First-principles data

La3CuGeSe7 (P6_3) by r2SCANh => a-axis length 10.772 Å, lattice constant c 6.180 Å; vs measured: a = 10.62 Å (hexagonal)
LuAu2 (I4/mmm) by OFR2 => a-axis length 3.625 Å, lattice constant c 8.850 Å; vs measured: a = 3.623, c = 8.875 Å (MoSi2 type)
Os2Si3 (Pbcn) by GGA-PBE => a-axis length 11.234 Å, cell parameter along the b axis 9.024 Å, lattice constant c 5.622 Å; vs measured: a = 11.094, b = 8.927, c = 5.551 Å (diffraction, on the paper's own axes)
L12 FePd3 (Pm-3m) by GGA-PBE => a-axis length 3.890 Å; vs measured: a = 3.851 Å (cP4, L1_2 type)
chalcopyrite AgAlSe2 (I-42d) by HSEsol => a-axis length 5.931 Å, lattice constant c 10.901 Å; vs measured: a = 5.968, c = 10.77 Å (chalcopyrite, 298 K)
KY(TeO3)2 (Pnma) by r2SCAN+rVV10 => a-axis length 13.440 Å, cell parameter along the b axis 6.016 Å, lattice constant c 8.335 Å; vs measured: a = 13.563, b = 5.991, c = 8.56 Å (298 K, diffraction, on the paper's own axes)
HfAu3 (Pmmn) by MS2 => a-axis length 4.774 Å, cell parameter along the b axis 5.979 Å, lattice constant c 4.882 Å
monoclinic GaTe (C2/m) by HSE => a-axis length 18.745 Å, cell parameter along the b axis 4.110 Å, lattice constant c 11.027 Å, unit-cell angle β 109.32 deg; vs measured: a = 17.404, b = 4.077, c = 10.456 Å (on the paper's own axes)
BaMn2As2 (I4/mmm) by rVV10 => a-axis length 4.095 Å, lattice constant c 13.431 Å; vs measured: a = 4.169, c = 13.473 Å (tetragonal ThCr2Si2-type, single crystal, 293 K, single-crystal x-ray diffraction)
Nd10OSe14 (I41/acd) by rev-vdW-DF2 => a-axis length 15.644 Å, lattice constant c 20.681 Å; vs measured: a = 15.598, c = 20.629 Å (293 K, diffraction)
Fe2BP3O12 (P6_3/m) by rev-vdW-DF2 => a-axis length 8.040 Å, lattice constant c 7.467 Å; vs measured: a = 8.031, c = 7.409 Å (hexagonal)
pyrochlore Sn2Ta2O7 by vdW-DF-cx => a-axis length 10.624 Å; vs measured: a = 10.57 Å (sukulaite)
cementite (Fe3C) (Pnma) by MS2 => a-axis length 5.135 Å, cell parameter along the b axis 6.502 Å, lattice constant c 4.463 Å; vs measured: a = 5.09 Å (oP16, on the paper's own axes)
cubic double perovskite Ba2ZnWO6 by HSE => a-axis length 8.120 Å; vs measured: a = 8.118 Å (diffraction)
NaLuS2 (R-3m) by BLYP => a-axis length 3.964 Å, lattice constant c 20.291 Å; vs measured: a = 3.885, c = 19.87 Å (α-NaFeO2 type, X-ray diffraction)
tetrahedrite Cu12Sb4S13 by BEEF-vdW => a-axis length 10.507 Å; vs measured: a = 10.327 Å (tetrahedrite, 298 K, X-ray diffraction)